First-principles data

Calculations on Y2Pd6B (space group P4/mmm) (compare: structure) with DFT (PBEsol) yield a GGA-PBEsol atomic volume of 15.90 Å³/atom and a formation energy calculated with the PBEsol functional of -0.805 eV per atom.

Calculations on Na3PO4 (space group Pmn21) (compare: structure) with DFT (PBEsol) yield a GGA-PBEsol atomic volume of 13.69 Å³/atom and a formation energy calculated with the PBEsol functional of -2.215 eV per atom. In the lab, Na3PO4 (P-421c) shows a formation enthalpy of -1917.4 kJ/mol (298 K).

With DFT (PBEsol), we obtain for cadmium cyanamide (space group R-3m) (compare: mixture) a GGA-PBEsol atomic volume of 13.02 Å³/atom and a formation energy calculated with the PBEsol functional of 0.068 eV per atom. In the lab, it shows a volume of 13.10 Å³/atom (diffraction).

With DFT (PBEsol), we obtain for H3V2Zr (space group R-3m) (compare: mixture) a GGA-PBEsol atomic volume of 9.39 Å³/atom and a formation energy calculated with the PBEsol functional of -0.375 eV per atom.

Calculations on Na2O3Sn2 (space group I213) (compare: mixture) with DFT (PBEsol) yield a GGA-PBEsol atomic volume of 16.34 Å³/atom and a formation energy calculated with the PBEsol functional of -1.419 eV per atom.